First-principles data

crystal  space group  case  measured  functional  remark  result
InGaSSe  -  sheet  -  HSE06@PBE  -  E_vac − E_VBM 6.41 eV
LaYO3 (lanthanum yttrium oxide)  P3m1  -  -  TPSS  doubtful  hole effective mass (harmonic mean over directions) 1.162 m₀
rhombohedral BiAlO3  R3c  -  -  PBEsol  -  volume 11.1 Å³/atom
Ti4Pt3PdSi8  Pm  -  -  PBE  -  ⟨d⟩ from the Pd site to its 6 NNs 2.499 angstrom
Ca3PbF8  Pm-3m  -  -  PBEsol+D3  without LO-TO splitting  highest Γ-point phonon frequency 399 cm⁻¹
Fe2PtNi9  P4/mmm  +1% biaxial strain in the (001) plane  -  vdW-DF-C09  -  near-Fermi-level density of states (DOS, window half-width ≈ 0.4 eV) 1.066 states/eV per atom; near-E_F spin polarization -49.58 %; maximum local spin moment 2.735 Bohr magnetons
brannerite cadmium metavanadate  -  +1% biaxial strain in the (010) plane  -  r2SCAN+rVV10  -  hole effective mass (harmonic mean over directions) 1.160 m₀
BaZnO2 (barium zincate)  P3_121  +0.75% biaxial strain in the (0001) plane  unstrained BaZnO2 (P3121): volume 16.84 Å³/atom (diffraction)  PBE  -  volume 17.7 Å³/atom